{"formula": "NaGeN", "sg": "P6₃mc", "xc": "HSE06 hybrid DFT", "computed bandgap [eV]": 2.50}
{"formula": "RbTiF₅", "sg": "Imma", "xc": "DD-r2SCANH with spin-orbit coupling", "computed bandgap [eV]": 9.90}
{"formula": "YBiO₃", "sg": "R3c", "xc": "HSE06 hybrid DFT", "computed bandgap [eV]": 4.47, "expt.": "YBiO3 (defective fluorite-type cubic, Fm-3m): smallest direct gap 3.6 eV (film, spectroscopic ellipsometry and optical transmission)"}
{"formula": "copper aluminium disulphide", "sg": "P4₁2₁2", "xc": "HSE06 hybrid DFT", "computed bandgap [eV]": 3.25, "expt.": "CuAlS2 (I-42d): band gap 3.55 eV (as the free exciton's energy, at 10 or 77 K, by photoluminescence, on a single crystal)"}
{"formula": "GaAl₂F₇", "sg": "Pmc2₁", "xc": "DD-RSH-CAM with spin-orbit coupling", "computed bandgap [eV]": 2.34}
{"formula": "Be₂PtS₃", "sg": "P4̄m2", "xc": "HSE06 hybrid DFT", "computed bandgap [eV]": 2.36}
{"formula": "trimagnesium diphosphide", "sg": "P3̄m1", "xc": "HSE06 hybrid DFT", "computed bandgap [eV]": 1.84, "expt.": "Mg3P2 (Ia-3): band gap 1.6 eV (approximate value)"}
{"formula": "KCa₃GaAl₂Ge₃O₁₄", "sg": "Cm", "xc": "HSE06 hybrid DFT", "computed bandgap [eV]": 4.95}
{"formula": "Cs₃SnPTe₂", "sg": "P2₁/c", "xc": "r2SCAN+rVV10", "computed bandgap [eV]": 1.77}
{"formula": "YCuSi", "sg": "P63/mmc", "xc": "r2SCAN meta-GGA", "computed bandgap [eV]": 0.00}
{"formula": "HgMoAsPSe₂", "sg": "P3m1", "xc": "DD-RSH-CAM with spin-orbit coupling", "computed bandgap [eV]": 1.10}
{"formula": "BiNb₃SbTe₅", "sg": "Fmm2", "xc": "HSE06 hybrid DFT", "computed bandgap [eV]": 1.03}
{"formula": "GdAu₃O₆", "sg": "I4₁/a", "xc": "HSE06 hybrid DFT", "computed bandgap [eV]": 3.01}
{"formula": "MgPdO₃", "sg": "P2₁/c", "xc": "HSE06 hybrid DFT", "computed bandgap [eV]": 2.93}
{"formula": "ordered OsTe₀.₇₅Se₁.₂₅", "sg": "R3", "xc": "r2SCAN+rVV10", "computed bandgap [eV]": 0.00}
{"formula": "Zn2S", "sg": "Pa-3", "xc": "HSE06 hybrid DFT", "computed bandgap [eV]": 0.00}
{"formula": "gallium antimonate", "sg": "Cmmm", "xc": "r2SCAN meta-GGA", "computed bandgap [eV]": 1.93}
{"formula": "W2TeSe3", "sg": "P-6m2", "xc": "HSE06+D3", "computed bandgap [eV]": 1.51}
{"formula": "B₄AsP₃", "sg": "P4̄3m", "xc": "HSE06 hybrid DFT", "computed bandgap [eV]": 1.88}
{"formula": "SrBrF₅", "sg": "P2₁/m", "xc": "PBE0", "computed bandgap [eV]": 6.18}
{"formula": "HfCoAs", "sg": "F4̄3m", "xc": "r2SCAN meta-GGA", "computed bandgap [eV]": 1.47}
{"formula": "tungsten(IV) sulfide", "sg": "P31m", "xc": "DD-RSH-CAM with spin-orbit coupling", "computed bandgap [eV]": 0.73, "expt.": "WS2 (2H, P63/mmc): band gap 1.3 eV (bulk)"}
{"formula": "LiMg₄V₃O₁₂", "sg": "I4̄2d", "xc": "HSE06 hybrid DFT", "computed bandgap [eV]": 5.08}
{"formula": "Bi₈SiF₆", "sg": "P1", "xc": "HSE06 hybrid DFT", "computed bandgap [eV]": 0.76}